Simulation summary

DFT-PBE run on Ag2SeP (R-3m) finished: atomic volume = 19 Å3/atom
DFT-PBE run on aluminum indium tungsten oxide (Al5InWO12) (P1), under biaxial strain of -0.5% in the (001) plane finished: atomic volume = 10 Å3/atom
MACE-MPA-0 (machine-learned potential) run on Ni-Ag-Cu compound NiAgCu2 (R3m) finished: atomic volume = 13 Å3/atom
PET-OMat-S (machine-learned potential) run on lithium tungsten oxide (Li2W2O7) (P-1) finished: atomic volume = 13 Å3/atom; vs lab value: volume = 12.26 Å³/atom (diffraction)
DFT (r2SCAN) run on Cu2CrO4 (C2/c) finished: atomic volume = 10 Å3/atom
r²SCAN+rVV10 run on lithium copper oxide (LiCuO2) (C2/m), at 10 GPa finished: atomic volume = 8 Å3/atom
DFT-PBE run on GeHfN2 (R-3m) finished: atomic volume = 13 Å3/atom
PET-OMAD-S (machine-learned potential) run on ordered Sn0.5Si0.5O2 (P2_1/c), under biaxial strain of +2.4% in the (001) plane finished: atomic volume = 10 Å3/atom
rigid-ion Morse (force field) run on strontium titanium tin oxide (Sr2TiSnO6) (Fm-3m) finished: atomic volume = 13 Å3/atom
DFT (LDA) run on Li-In compound LiIn (Pm-3m) finished: atomic volume = 18 Å3/atom; vs lab value: LiIn (Fd-3m): volume = 19.53 Å³/atom (diffraction)
MACE-MPA-0 (machine-learned potential) run on vanadium tungsten carbide (VWC2) (Pmm2) finished: atomic volume = 10 Å3/atom
MACE-MPA-0 (machine-learned potential) run on GeC3O8 (C2) finished: atomic volume = 9 Å3/atom
DFT-PBE run on MgCd3Zn2O6 (Cm), +0.8% biaxial strain in the (001) plane finished: atomic volume = 14 Å3/atom
PET-OMat-S+D3(BJ) (machine-learned potential) run on SbB6N7 (Fmm2) finished: atomic volume = 10 Å3/atom
optB88-vdW run on PtSeTe (P3m1), under biaxial strain of -3.6% in the (10-10) plane finished: atomic volume = 23 Å3/atom
SevenNet-l3i5 (machine-learned potential) run on Zn6S5Te (P3m1) finished: atomic volume = 22 Å3/atom